Simulation summary

[r2SCAN+rVV10] Zr7N8 (space group Fm-3m, No. 225): formation energy per atom = -1.94 eV per atom
[r2SCAN meta-GGA] ScY3O6 (space group Ia-3, No. 206): formation energy per atom = -3.84 eV per atom
[r2SCAN meta-GGA] NaAlF4 (space group C2/m): formation energy per atom = -3.58 eV per atom
[r2SCAN meta-GGA] Ni2CoTa (space group Ama2, No. 40): formation energy per atom = -0.27 eV per atom
[r2SCAN meta-GGA] Y2CaCF4 (space group R-3m, No. 166): formation energy per atom = -3.27 eV per atom
[r2SCAN+rVV10] Zr2LiTe3 (space group P6_3/mmc, No. 194): formation energy per atom = -1.06 eV per atom
[r2SCAN meta-GGA] Ru3ThB2 (space group P6/mmm, No. 191): formation energy per atom = -0.55 eV per atom
[r2SCAN meta-GGA] Na5Rb2O2Cl3 (space group I4/mmm, No. 139): formation energy per atom = -1.73 eV per atom
[r2SCAN+rVV10] Mg4AsCl5 (space group Cmmm, No. 65): formation energy per atom = -1.79 eV per atom
[r2SCAN meta-GGA] CaLu2O4 (space group Cmcm): formation energy per atom = -3.63 eV per atom
[DFT (PBE)] Cu2Pd (space group P-3m1, No. 164): formation energy per atom = -0.05 eV per atom
[r2SCAN+rVV10] PtNa2C2 (space group P-3m1, No. 164): formation energy per atom = -0.09 eV per atom
[r2SCAN meta-GGA] Sr2LaF7 (space group Imm2): formation energy per atom = -4.28 eV per atom
[r2SCAN meta-GGA] MgBaH4 (space group Cmcm, No. 63): formation energy per atom = -0.50 eV per atom
[r2SCAN+rVV10] BeTiN2 (space group P-3m1): formation energy per atom = -1.32 eV per atom
[r2SCAN meta-GGA] Pd2YCa (space group R3, No. 146): formation energy per atom = -0.75 eV per atom
[r2SCAN meta-GGA] ordered W0.25Mo1.75N3 (space group Cm, No. 8): formation energy per atom = -0.50 eV per atom
[r2SCAN+U] Ga5Co3La8O24 (space group R-3, No. 148): formation energy per atom = -2.87 eV per atom
[r2SCAN+rVV10] La2O2Te (space group I4/mmm): formation energy per atom = -3.34 eV per atom
[r2SCAN meta-GGA] Ga3Rh (space group Cmcm, No. 63): formation energy per atom = -0.45 eV per atom [measured: Ga3Rh (P42/mnm): formation enthalpy = -179.6 kJ/mol (powder, high-temperature direct synthesis calorimetry)]
[r2SCAN meta-GGA] Pt3ScGe (space group P4mm, No. 99): formation energy per atom = -0.89 eV per atom
[r2SCAN meta-GGA] RbBi2F7 (space group P-421m), no spin: formation energy per atom = -2.67 eV per atom
[r2SCAN+rVV10] SnSrNa6O6 (space group R3, No. 146): formation energy per atom = -1.75 eV per atom
[r2SCAN+rVV10] ZrGeTe3 (space group R-3): formation energy per atom = -0.52 eV per atom
[r2SCAN meta-GGA] ZrRb2O3 (space group Cmcm, No. 63): formation energy per atom = -2.55 eV per atom
[r2SCAN meta-GGA] RhSiAs (space group P2_1/c, No. 14): formation energy per atom = -0.49 eV per atom
[r2SCAN meta-GGA] GaYLa2O6 (space group Cmc2_1, No. 36): formation energy per atom = -3.37 eV per atom
[r2SCAN meta-GGA] GaAsO4 (space group P-42_1m, No. 113): formation energy per atom = -1.61 eV per atom [measured: GaAsO4 (P3121): formation enthalpy = -240.6 kcal/mol (298 K)]
[r2SCAN+rVV10] AlMgLi3Te2Se2 (space group Pnma, No. 62): formation energy per atom = -1.13 eV per atom
[DFT (PBE)] Sn3NiSr (space group I4mm, No. 107): formation energy per atom = -0.43 eV per atom
[r2SCAN meta-GGA] Rb26Si6O25 (space group P-3, No. 147): formation energy per atom = -2.06 eV per atom
[r2SCAN meta-GGA] RbIO3 (space group R3m): formation energy per atom = -1.01 eV per atom